DFT results

- CsCl-type PdIn: DFT (LDA) volume 16.8 Å³/atom
- orthorhombic ScPb2NbO6 (Amm2), ε_biax = +1% in the (001) plane: DFT-PBEsol volume 13.9 Å³/atom
- Pt2BeGe (Fm-3m): DFT-r2SCAN volume 13.6 Å³/atom
- orthorhombic TiSn3O8 (Immm), under uniaxial strain of -1.5% in the [100] direction: PET-MAD-S 1.6 (machine-learned potential) volume 11.6 Å³/atom
- hcp Ta: DFT-PBE volume 18.7 Å³/atom; vs lab value: Ta (P-421m): volume 18.44 Å³/atom (295 K, diffraction)
- trigonal Al2AsSb (P3m1): DFT-PBE volume 26.8 Å³/atom
- rhombohedral InGaZnO4 (R3m): DFT-PBE volume 12.1 Å³/atom
- A-type La2O3, ε_biax = -3% in the (11-20) plane: DFT-PBE volume 16.4 Å³/atom; vs lab value: unstrained La2O3 (Ia-3): volume 18.62 Å³/atom (diffraction)